Simulation summary

Calculations on SSe2SnZn2 (space group Imm2, #44) with LAK (remark: doubtful: it includes the strain energy of another functional's geometry) yield an E_f of -0.42 eV/atom.
With r2SCAN meta-GGA, we obtain for the barium lutetium oxide Ba2Lu2O5 (space group Ima2, #46) an E_f of -3.41 eV/atom.
With PET-MAD-S 1.6+D3(BJ) (machine-learned potential), we obtain for Bi2Te2ICl (space group P3m1) an E_f of -0.64 eV/atom.
With AM05, we obtain for the Mg-In compound MgIn7 (space group Fm-3m, #225) (remark: doubtful: it includes the strain energy of another functional's geometry) an E_f of -0.03 eV/atom.
With r2SCAN meta-GGA, we obtain for Be2S4SeZn3 (space group I-4m2, #119) an E_f of -1.00 eV/atom.
With GGA-PBEsol, we obtain for C3Ge2Sn5 (space group R3m, #160) an E_f of 0.56 eV/atom.
With r2SCAN+rVV10, we obtain for the Fe-Ru-Co compound FeRuCo16 (space group C2/m, #12) (remark: doubtful: it includes the strain energy of another functional's geometry) an E_f of 0.00 eV/atom.
Calculations on the tungsten gallium bromide WGaBr6 (space group F-43m, #216) with r2SCAN+SOC yield an E_f of -0.63 eV/atom.
Calculations on CaF6Te (space group C2/m, #12) with GGA-PBEsol yield an E_f of -2.79 eV/atom.
With AM05, we obtain for Pb2MoO5 (space group I4mm) an E_f of -1.58 eV/atom. In the lab, Pb2MoO5 (C2/m) shows a formation enthalpy of -1274 kJ/mol (298.15 K, solution calorimetry).
With PET-OMat-S (machine-learned potential), we obtain for LaPdCuCd (space group R3m) an E_f of -0.45 eV/atom.
Calculations on C2Si3Sn (space group P3m1, #156) with r2SCAN meta-GGA yield an E_f of 0.39 eV/atom.
With PET-OMat-S (machine-learned potential), we obtain for the Co-Pd compound CoPd5 (space group Amm2, #38) an E_f of 0.03 eV/atom.
With DFT-LDA, we obtain for the hafnium vanadium tin sulfide HfVSnS6 (space group Cm, #8) (remark: doubtful: it includes the strain energy of another functional's geometry) an E_f of -1.15 eV/atom.
Calculations on AsTeY2 (space group R-3m, #166) with HSE06 hybrid DFT yield an E_f of -1.76 eV/atom.
Calculations on the Mn-Fe-Pt-Co compound MnFe2Pt2Co (space group P4/mmm, #123) with r2SCAN meta-GGA yield an E_f of -0.39 eV/atom.
Calculations on the Hf-Pt compound HfPt8 (space group I4/mmm, #139) with r2SCAN meta-GGA yield an E_f of -0.57 eV/atom.
Calculations on the iron titanium telluride FeTi2Te4 (space group C2/m, #12) with PET-OMat-S (machine-learned potential) yield an E_f of -0.51 eV/atom.
With RPA@r2SCAN, we obtain for the titanium cobalt sulfide Ti6CoS2 (space group P-62m, #189) an E_f of -0.83 eV/atom.
Calculations on the Mg-Pd-Ga-Al compound Mg4Pd2GaAl (space group P-62m, #189) with GGA-PBEsol yield an E_f of -0.51 eV/atom.
Calculations on O4SiSn (space group P312, #149) (P312 ordering, 12% unlike pairs) with HSE06 hybrid DFT yield an E_f of -2.13 eV/atom.
Calculations on B2BaBe2F2O6Zn (space group P-3, #147) with GGA-PBEsol yield an E_f of -2.77 eV/atom.
With HSE06 hybrid DFT, we obtain for the strontium bismuth iodide Sr2BiI (space group R-3m, #166) an E_f of -1.43 eV/atom.
With GGA-PBEsol, we obtain for Y2Cr2Si3 (space group C2/m) an E_f of -0.29 eV/atom.
With GGA-PBEsol, we obtain for AsS4Sc4 (space group I4/m, #87) an E_f of -1.82 eV/atom.
With GGA-PBEsol, we obtain for Mg2SSe3Zn2 (space group P-421m, #113) an E_f of -0.97 eV/atom.
Calculations on the rubidium bismuth chloride RbBiCl6 (space group R-3m, #166) with GGA-PBEsol yield an E_f of -0.93 eV/atom.
Calculations on SnCdSSe (space group P2/m) with AM05 (remark: doubtful: it includes the strain energy of another functional's geometry) yield an E_f of -0.40 eV/atom.
With SevenNet-0 (machine-learned potential), we obtain for BaNbP2O8 (space group P-3m1) an E_f of -2.57 eV/atom.
Calculations on TiAg (space group Imma) with r2SCAN meta-GGA yield an E_f of 0.15 eV/atom. As measured, TiAg (P4/nmm) has a formation enthalpy of -3.199 kJ/mol, or -0.01658 eV/atom (powder, direct synthesis calorimetry).
Calculations on the thallium cadmium mercury sulfide Tl4CdHgS4 (space group P2/m, #10) with r2SCAN meta-GGA yield an E_f of -0.36 eV/atom.
Calculations on the zirconium molybdenum selenide ZrMo2Se8 (space group P-3m1, #164) with HSE06+D3(BJ) (remark: doubtful: it includes the strain energy of another functional's geometry) yield an E_f of -0.22 eV/atom.